First-principles data

formula	space group	theory	result	experiment
hexagonal HgMo<sub>3</sub>Te<sub>2</sub>Se<sub>4</sub>	#187	HSE06	calculated least direct gap 1.53 eV	-
orthorhombic Ba<sub>5</sub>Bi<sub>6</sub>	#43	HSE06	calculated least direct gap 0.90 eV	-
Ruddlesden-Popper Sr<sub>3</sub>Hf<sub>2</sub>O<sub>7</sub>	#36	HSE06	calculated least direct gap 5.86 eV; density 6.95 g/cm³; energy above competing phases 4 meV/atom	-
Cs2CuVTe3S	P-1	HSE06	calculated least direct gap 1.54 eV; calculated band gap with spin-orbit coupling 1.47 eV	-
trigonal BeGaAsTe	#156	HSEsol	calculated least direct gap 1.55 eV; density 5.27 g/cm³; energy above competing phases 25 meV/atom	-
monoclinic KSbS<sub>2</sub>	#15	HSE06	calculated least direct gap 2.25 eV; calculated band gap with spin-orbit coupling 2.13 eV	band gap 1.67 eV (polycrystal, 300 K, database entry flagged as not calculated)
orthorhombic Li<sub>2</sub>ZnAl<sub>2</sub>(CN<sub>2</sub>)<sub>5</sub>	#20	B3LYP	calculated least direct gap 4.13 eV; density 2.69 g/cm³; energy above competing phases 94 meV/atom	-
ZrNb3O6	R-3	HSE06	calculated least direct gap 2.22 eV; calculated band gap with spin-orbit coupling 1.95 eV; density 5.56 g/cm³; energy above competing phases -40 meV/atom	-